First-principles data

As measured, LuTaO4 (P2/c) has a = 5.237, b = 5.424, c = 5.058 Å (M'-type fergusonite, P2/a, ceramic, P2/a setting, powder XRD, on the paper's own axes). As measured, LuTaO4 (phase not stated) has a density of 9.75 g/cm³. When lutetium tantalate in P2/c is calculated with DFT-PBE, the a-axis lattice constant is 4.982 angstrom, the cell parameter along the b axis is 5.736 angstrom, the length of lattice vector c is 5.222 angstrom, the mass density is 9.360 g/cc, the average nearest-neighbour interatomic distance is 1.972 angstrom and the angle β between the conventional lattice vectors a and c is 93.19 degrees.

When the (001) facet of Nb₃CN₂ in Immm (film 18.8 angstroms in thickness) is calculated with DFT-PBEsol, the theoretical energy band gap is 0.00 eV.

We ran B3LYP on a nanosheet of ZnSn₃O₄ in I4mm (3-layer slab) and found that its theoretical direct gap E_g,dir is 2.940 eV.

Experimentally, the (110) surface of Nb (Im-3m) has a work function of 4.63 eV ((110) face). When the (110) facet of niobium (film 9.2 angstroms in thickness) is calculated with DFT-PBE, the work function Φ is 4.60 eV.